1. FeSbAs in Pmn21, (100) surface, 7.6 Å film: DFT-PBEsol (remark: doubtful: it includes the strain energy of another functional's geometry) surface energy 1.41 J/m^2
2. TiO<sub>2</sub>(B), (001) face, 12.5 Å slab: DFT-PBEsol calculated band gap E<sub>g</sub> 2.56 eV [expt.: TiO2 (TiO2 (B), C2/m): band gap = 3.0 eV (n-type)]
3. HfZr3CN3 in Amm2, neutral C vacancy, 32-atom cell, from the pure elements: DFT (r2SCAN) energy of formation 2.24 eV
4. ordered In<sub>0.6</sub>Al<sub>0.4</sub>As in Imm2, No. 44, (100) face, 8.4 Å slab: PET-OMAD-S (machine-learned potential) surface energy 0.60 J/m^2
5. TaW in Cmm2, (010) surface, 6.9 Å film: DFT-PBEsol ⟨d<sub>NN</sub>⟩ 2.725 Å, vertical distance between the film's topmost and bottommost nuclei 4.635 Å, separation of the closest pair of atoms 2.692 Å
6. Pt<sub>4</sub>Ni<sub>2</sub>CuAgAl<sub>8</sub> in Imm2, No. 44: DFT-PBE theoretical density 9.433 g cm⁻³, ⟨d<sub>NN</sub>⟩ 2.584 Å, a-axis length 6.056 Å, lattice parameter b 6.140 Å, unit cell dimension c 12.17 Å, mean interatomic distance between copper and its 14 nearest neighbouring atoms 2.832 Å
7. NiCuSe<sub>2</sub>S<sub>2</sub> in P2/m, No. 10: PET-OMat-S (machine-learned potential) (remark: without LO-TO splitting) highest Γ-point phonon frequency 393 cm-1
8. Hf2IrPtSi2 in Pmc21, neutral Si-on-Ir antisite, 24-atom cell: DFT (r2SCAN) (remark: doubtful: the result may have an error that comes from the set-up or the analysis) average outward relaxation of the first-neighbor shell around the defect 0.030 Å
9. ordered Zr<sub>0.5</sub>Ti<sub>0.5</sub>O<sub>2</sub> in P2<sub>1</sub>, No. 4, (001) face, 15.4 Å slab: DFT (r2SCAN) IP 4.38 eV
10. rock-salt LuBi in Fm-3m: DFT-PBE a-axis length 6.227 Å, theoretical density 10.56 g cm⁻³, ⟨d<sub>NN</sub>⟩ 3.113 Å, separation of the closest pair of atoms 3.113 Å [expt.: a = 6.14 Å (polycrystal, X-ray diffraction)]
11. rutile MoO2 in P42/mnm, (100) surface, 4.6 Å film: DFT-PBEsol vacuum work function 4.42 eV [expt.: MoO2 (P21/c): work function = 5.9 eV (photoemission spectroscopy)]
12. In<sub>3</sub>Sb<sub>3</sub>SeTe<sub>5</sub>S<sub>3</sub> in Cm, No. 8: MS2 (remark: doubtful: it includes the strain energy of another functional's geometry) ΔE<sub>mix</sub> vs. Cm In<sub>3</sub>Sb<sub>3</sub>SeTe<sub>8</sub> and Cm In<sub>3</sub>Sb<sub>3</sub>SeS<sub>8</sub> 23.47 meV/atom
13. cubic CdF<sub>2</sub>, (111) face, 6.2 Å slab: rVV10 electron affinity χ 5.24 eV [expt.: CdF2 (fluorite, Fm-3m): electron affinity = 4 eV (single crystal, photoemission yield)]
14. TiPtSe<sub>2</sub>Te<sub>2</sub> in Pm, No. 6, neutral point defect V<sub>Ti</sub>, cell size N<sub>atoms</sub> = 24: PBE+D3(BJ) electronic density of states near the Fermi level (within about 0.4 eV) 0.389 states/eV per atom
15. Pb<sub>2</sub>MgSeTe<sub>2</sub> in I4mm, No. 107: HSE06@PBE calculated band gap E<sub>g</sub> 0.70 eV
16. SnPtS<sub>4</sub> in P2/m, No. 10, sheet, number of layers: 3: optB86b-vdW electron affinity χ 5.07 eV
17. Nb<sub>3</sub>CN<sub>2</sub> in Amm2, No. 38, (010) face, 4.6 Å slab: DFT (r2SCAN) electronic density of states near the Fermi level (within about 0.2 eV) 1.135 states/eV per atom
18. CoNiAl<sub>2</sub> in Cmcm, No. 63, (001) face, 4.1 Å slab: DFT-PBE vacuum work function 4.71 eV
19. Zn2InAl3O8 in Cm: DFT-PBE mean interatomic distance between zinc and its 4 nearest neighbouring atoms 1.982 Å
20. rock-salt HfN, (001) face, 6.7 Å slab: DFT-PBEsol surface energy 1.70 J/m^2
21. Nb2C in P-3m1, Ti substituting for Nb, 1 in 18: DFT-PBE a-axis length 3.130 Å, unit cell dimension c 4.981 Å, average bond length at the dopant site (3 nearest neighbors) 2.172 Å, relative change in mean atomic volume -0.407 %
22. CoFe in P2/c, (001) surface, 8.0 Å film: DFT-PBE (remark: doubtful: it includes the strain energy of another functional's geometry) surface energy 2.85 J/m^2
23. CoB in Pnma, No. 62, (100) face, 10.2 Å slab: DFT-PBE (remark: doubtful) electronic density of states near the Fermi level (within about 0.2 eV) 0.563 states/eV per atom
24. ZnSiO<sub>3</sub> in C2/m, No. 12: DFT-PBEsol formation energy -2.20 eV/atom [expt.: ZnSiO3 (phase not stated): formation enthalpy = -1260 kJ/mol (298 K)]
25. Cd3Al2SnO8 in Cm: HSE06@PBE calculated maximum gap around the Fermi energy 2.448 eV, calculated energy of the lowest unoccupied state relative to the highest occupied state 2.448 eV
26. rock-salt CdO, (001) face, 7.1 Å slab: SevenNet-0 (machine-learned potential) surface energy 0.53 J/m^2 [expt.: CdO (Fm-3m): mean surface energy = 0.5 J/m² (rough surface enthalpy from heat of dissolution of powder, heat of solution calorimetry)]
27. ZnSiN<sub>2</sub> in R3m, No. 160, (11-20) face, 6.1 Å slab: HSE06@PBE IP 6.65 eV
28. perovskite LaScO<sub>3</sub>: TPSS (remark: doubtful: it includes the strain energy of another functional's geometry) formation energy -3.60 eV/atom
29. ordered W<sub>0.75</sub>Mo<sub>0.25</sub>S<sub>0.5</sub>Se<sub>1.5</sub> in P3m1, No. 156, neutral point defect O<sub>i</sub>, cell size N<sub>atoms</sub> = 36: HSE06@PBE calculated maximum gap around the Fermi energy 1.046 eV, calculated energy of the lowest unoccupied state relative to the highest occupied state 1.046 eV
30. Au<sub>2</sub>CuSn<sub>3</sub> in P-6m2, No. 187: MACE-MPA-0 (machine-learned potential) formation energy -0.13 eV/atom
31. AgCuBr<sub>2</sub> in R3m, No. 160, (11-20) face, 8.4 Å slab: HSEsol IP 6.43 eV
32. ordered Sn<sub>0.5</sub>Ge<sub>0.25</sub>Si<sub>0.25</sub>O<sub>2</sub> in Cmm2, No. 35, point defect Nb<sub>Sn</sub> (site 2 of 2), 1-in-8 replacement: DFT-PBEsol a-axis length 6.393 Å, lattice parameter b 6.417 Å, unit cell dimension c 6.029 Å, average bond length at the dopant site (6 nearest neighbors) 2.029 Å, relative change in mean atomic volume -0.089 %